With PBEsol, we obtain for the strontium palladium tin phosphide SrPd$_2$SnP in I4mm a near-Fermi-level density of states (DOS, window half-width ≈ 0.2 eV) of 0.448 states/eV per atom.

With GW (G0W0 from PBEsol), we obtain for the ruthenium silicide RuSi in P6$_3$/mmc (remark: doubtful) an average v$_F$ of 2.409 10⁵ m/s.

Calculations on the gallium aluminum antimonide GaAlSb$_2$ in Cm with LAK yield a theoretical smallest valence-to-conduction band gap at the same k-point of 0.915 eV.

Calculations on Cu$_2$CdSiSe$_2$Te$_2$ in Fmm2 with MACE-MPA-0 (machine-learned potential) yield a bulk elastic modulus of 49 GPa.

Calculations on the Sc-Pt-Cd compound ScPt$_6$Cd in P4/mmm with HSE06 yield a lowest zone-centre optic mode frequency (negative when imaginary) of 80.65 cm⁻¹.

Calculations on monoclinic BaBiO$_3$ in C2/m (+3% uniaxial strain parallel to [001]) with MACE-MPA-0 (machine-learned potential) yield an atomic volume of 17.4 Å³/atom. Experimentally, unstrained BaBiO3 (C2/m) has a volume of 16.35 Å³/atom (diffraction).

With TM, we obtain for alpha-GeSe in Pnma (-0.75% uniaxial strain parallel to [010]) a m$_e$* of 0.25 m_e.

With PET-OMat-S (machine-learned potential), we obtain for the W-Ru-Ni compound WRuNi$_2$ in I4/mmm a single-crystal elastic constant C44 of 152.9 GPa, a ν$_{VRH}$ of 0.302, a longitudinal wave velocity of the polycrystalline aggregate of 5.578 km/s, a transverse acoustic velocity v$_T$ in polycrystalline form of 2.971 km/s and a Debye temperature Θ$_D$ from the average sound velocity of 422.8 K.

With HSE12, we obtain for the Hf-Au-Zn compound HfAuZn$_4$ in P6/mmm a near-Fermi-level density of states (DOS, window half-width ≈ 0.2 eV) of 0.266 states/eV per atom.

With PBEsol, we obtain for RuAu5 in C2/m a near-Fermi-level density of states (DOS, window half-width ≈ 0.2 eV) of 0.569 states/eV per atom.

With SOGGA, we obtain for the Hf-Ta-In compound Hf$_3$Ta$_3$In$_2$ in I4mm an atomic volume of 19.6 Å³/atom.

With BEEF-vdW, we obtain for the Pd-Cu-Ga compound Pd$_3$Cu$_3$Ga$_2$ in Pmmm an atomic volume of 14.2 Å³/atom.